Simulation summary

r2SCAN predicts that V3Re6Be2Al [Immm] has a mass per unit volume of 13.83 g/cm3, an atomization energy per atom of 6.00 eV per atom and a density of states at the Fermi level of 0.648 per eV per atom.
r2SCAN+rVV10 predicts that CsCu3Te2 [P-3m1] has a heat of formation of -0.28 eV per atom.
r2SCAN gives BaGa4B5 [P4/mmm] a mass per unit volume of 5.50 g/cm3, an energy above the lowest-energy combination of other phases of 72 meV atom⁻¹, an atomization energy per atom of 4.70 eV per atom and a density of states at the Fermi level of 0.18 per eV per atom.
r2SCAN+rVV10 gives CsSiI3 [R3m] a net magnetization of 0.00 μB/atom.
r2SCAN+rVV10 predicts that AgSb5S8 [P-1] has a net magnetization of 0.00 μB/atom.
r2SCAN+rVV10 predicts that KTa(PO4)2 [C2/m] has an εs of 9.4.
PET-OMAD, anharmonic (SCPH), static frequency at 300 K (on a structure that the potential relaxed and DFT didn't) predicts that PbSnGe2Te4 [R3m] (temperature: 300) has a static ω(Γ) of the lowest optical branch at room temperature (SCPH, MLIP) of 35 1/cm.
GW (G0W0 from r2SCAN) predicts that TiSnO3 [P-31m] (start: r²SCAN) has a theoretical bandgap of 4.04 eV. When TiSnO3 (R-3) is measured, the band gap is 1.82 eV (powder, diffuse reflectance).